AlW<sub>3</sub>C<sub>2</sub> (space group P6<sub>3</sub>/mmc), aluminum-site indium (InAl), In doping level: 25% by DFT (LDA) → density of states within about 0.4 eV of the Fermi level 0.604 states/eV per atom
C14 TaCo2 (space group P63/mmc), Fe substituting for Co (site 2 of 2), 12.5% Fe by revPBE → density of states within about 0.4 eV of the Fermi level 1.306 states/eV per atom, spin polarisation near the Fermi level -2.92 %, net spin moment of the cell 2.328 μB, largest spin moment on one atom 1.312 μB
Ni<sub>6</sub>Pt<sub>3</sub>Fe<sub>2</sub>Mn (space group Pmm2) by DFT-PBEsol → density of states within about 0.4 eV of the Fermi level 0.854 states/eV per atom, spin polarisation near the Fermi level -30.38 %, largest spin moment on one atom 3.359 μB
TiTaN<sub>2</sub> (space group P-6), tantalum-site bismuth (BiTa) (3-fold site), Bi doping level: 16.7% by PW91 → density of states within about 0.4 eV of the Fermi level 0.404 states/eV per atom
Mo<sub>2</sub>NbCN<sub>2</sub> (space group P-6m2) by DFT-PBEsol → density of states within about 0.4 eV of the Fermi level 0.269 states/eV per atom
ullmannite-type NiSbSe by DFT-PBE → density of states within about 0.4 eV of the Fermi level 0.449 states/eV per atom
CSi<sub>3</sub> (space group P3m1), neutral carbon-on-silicon antisite defect (CSi) (next to 1 C), supercell size: 36 atoms by GFN1-xTB (tight binding) → density of states within about 0.4 eV of the Fermi level 0.080 states/eV per atom
Zr<sub>2</sub>CS MAX phase, sulfur-site chlorine (ClS), Cl doping level: 25% by DFT-PBE → density of states within about 0.4 eV of the Fermi level 0.306 states/eV per atom
Al<sub>2</sub>Ti<sub>4</sub>CN (space group P-3m1), aluminum-site silicon (SiAl), 1 of 8 replaced by DFT-PBEsol → density of states within about 0.4 eV of the Fermi level 0.419 states/eV per atom
Hf5Al2C3 (space group R-3m) by DFT-PBE → density of states within about 0.4 eV of the Fermi level 0.293 states/eV per atom
BaGe<sub>3</sub> (space group P6<sub>3</sub>/mmc) by DFT (r2SCAN) → density of states within about 0.4 eV of the Fermi level 0.281 states/eV per atom
Ca<sub>2</sub>Si<sub>3</sub>C (space group R32), carbon-site chlorine (ClC), 1 of 4 replaced by DFT-PBE → density of states within about 0.4 eV of the Fermi level 0.342 states/eV per atom
vulcanite CuTe by PBE+D3(BJ) → density of states within about 0.4 eV of the Fermi level 0.362 states/eV per atom
Ta2NbSi6 (space group C222) by RPBE → density of states within about 0.4 eV of the Fermi level 0.313 states/eV per atom
CuCaP (space group P6<sub>3</sub>/mmc), copper-site nickel (NiCu), 1 of 8 replaced by DFT-PBE → density of states within about 0.4 eV of the Fermi level 0.152 states/eV per atom
AlNiCo (space group P3m1), neutral aluminum-site vacancy (VAl), supercell size: 27 atoms by DFT-PBEsol → density of states within about 0.4 eV of the Fermi level 1.073 states/eV per atom, spin polarisation near the Fermi level -36.41 %, largest spin moment on one atom 1.353 μB
Hf<sub>2</sub>Al<sub>4</sub>C<sub>5</sub> (space group C2/m), hafnium-site molybdenum (MoHf), 1 of 6 replaced by DFT-PBEsol → density of states within about 0.4 eV of the Fermi level 0.186 states/eV per atom
AuMnSn (space group F-43m) by DFT-PBE → density of states within about 0.4 eV of the Fermi level 0.298 states/eV per atom, spin polarisation near the Fermi level 35.10 %, largest spin moment on one atom 4.018 μB [observed: ordered moment 3.8 μB (for Mn)]
SnCuAg<sub>2</sub> (space group Pmm2), copper-site gold (AuCu), Au doping level: 25% by DFT (LDA) → density of states within about 0.4 eV of the Fermi level 0.263 states/eV per atom
In<sub>2</sub>Ni<sub>3</sub>LiMg<sub>2</sub> (space group P-4m2) by DFT-PBEsol → density of states within about 0.4 eV of the Fermi level 0.499 states/eV per atom, energy of mixing from MgNi2In and MgLi2In in the Fm-3m structure -7.026 meV/atom
Al<sub>2</sub>CuNi (space group P4/mmm) by rSCAN → density of states within about 0.4 eV of the Fermi level 0.221 states/eV per atom
rhombohedral Sb (space group R-3m), substitutional germanium atom (GeSb), 1 of 32 replaced by DFT-PBEsol (remark: doubtful) → density of states within about 0.4 eV of the Fermi level 0.217 states/eV per atom
PbSn<sub>2</sub>SiGe<sub>4</sub> (space group Pm) by BLYP → density of states within about 0.4 eV of the Fermi level 0.114 states/eV per atom
L10 CuAu (space group P4/mmm) by AM05 → density of states within about 0.4 eV of the Fermi level 0.299 states/eV per atom